crystal  space group  method  remark  result  expt.
InGaSTe  P-3m1  MACE-MPA-0+D3(BJ) (machine-learned potential)  -  C<sub>44</sub> 4.86 GPa; ν<sub>H</sub> 0.337  -
rhombohedral CoPdPt<sub>2</sub>Se<sub>6</sub>  #148  PET-OMat-S (machine-learned potential)  -  C<sub>44</sub> 8.79 GPa; highest Gamma-point phonon wavenumber of the calculated cell 233.5 1/cm; excess enthalpy over a mechanical mixture of R-3 CoPd<sub>3</sub>Se<sub>6</sub> and R-3 CoPt<sub>3</sub>Se<sub>6</sub> -48.54 meV atom⁻¹; ν<sub>H</sub> 0.339; longitudinal wave velocity of the polycrystalline aggregate 3.078 km/s; polycrystalline shear wave velocity 1.518 km/s  -
tetragonal Mg<sub>5</sub>PdRh<sub>4</sub>  #123  PET-OMAD-S (machine-learned potential)  -  C<sub>44</sub> 75.44 GPa; ν<sub>H</sub> 0.284; longitudinal wave velocity of the polycrystalline aggregate 5.204 km/s; polycrystalline shear wave velocity 2.860 km/s; Debye temperature Θ<sub>D</sub> from the average sound velocity 386.7 K  -
hexagonal Ir<sub>3</sub>Ti<sub>4</sub>  #176  PET-OMAD-S (machine-learned potential)  -  C<sub>44</sub> 56.94 GPa; ν<sub>H</sub> 0.341; longitudinal wave velocity of the polycrystalline aggregate 4.822 km/s; polycrystalline shear wave velocity 2.370 km/s; Debye temperature Θ<sub>D</sub> from the average sound velocity 320.7 K  -
cubic BaF<sub>6</sub>RbRh  #216  GGA-PBEsol  -  C<sub>44</sub> 16.77 GPa; ν<sub>H</sub> 0.300  -
PtNi2Cu3  P3m1  EAM (force field)  -  C<sub>44</sub> 47.69 GPa; ν<sub>H</sub> 0.337; longitudinal wave velocity of the polycrystalline aggregate 4.321 km/s; polycrystalline shear wave velocity 2.140 km/s; Debye temperature Θ<sub>D</sub> from the average sound velocity 312.9 K  -
tetragonal At<sub>2</sub>Cl<sub>2</sub>Cs<sub>2</sub>Sn  #139  PET-MAD-S 1.6 (machine-learned potential)  -  C<sub>44</sub> 5.61 GPa; ν<sub>H</sub> 0.253  -
tetragonal GaP  #136  r2SCAN meta-GGA  -  C<sub>44</sub> 44.87 GPa; ν<sub>H</sub> 0.278; empirical Vickers hardness estimate 6.404 GPa; longitudinal wave velocity of the polycrystalline aggregate 5.938 km/s; polycrystalline shear wave velocity 3.292 km/s; Debye temperature Θ<sub>D</sub> from the average sound velocity 393.5 K  GaP (F-43m): Poisson's ratio 0.244 (isotropic average of measured elastic constants), nanoindentation hardness 11 GPa (Berkovich tip), longitudinal speed of sound 6.32 km/s (298 K), transverse speed of sound 3.75 km/s; GaP (zincblende, F-43m): Debye temperature 445 K
RuZn2Si  P63/mmc  PET-OMat-S (machine-learned potential)  -  C<sub>44</sub> 64.44 GPa; ν<sub>H</sub> 0.327; longitudinal wave velocity of the polycrystalline aggregate 5.280 km/s; polycrystalline shear wave velocity 2.679 km/s; Debye temperature Θ<sub>D</sub> from the average sound velocity 362.6 K  -
rhombohedral BrH<sub>3</sub>S  #160  PET-MAD-S 1.6+D3(BJ) (machine-learned potential)  doubtful: it relaxed to a cell whose proportions differ from the given one's by over 8%  C<sub>44</sub> 10.25 GPa; ν<sub>H</sub> 0.274  -
hexagonal IrRu<sub>9</sub>  #187  MACE-MPA-0 (machine-learned potential)  -  C<sub>44</sub> 185.6 GPa; ν<sub>H</sub> 0.254  -
hexagonal Nb<sub>2</sub>TiZn<sub>6</sub>  #191  PET-OMat-S (machine-learned potential)  -  C<sub>44</sub> 71.50 GPa; ν<sub>H</sub> 0.257; longitudinal wave velocity of the polycrystalline aggregate 5.316 km/s; polycrystalline shear wave velocity 3.039 km/s; Debye temperature Θ<sub>D</sub> from the average sound velocity 402.2 K  -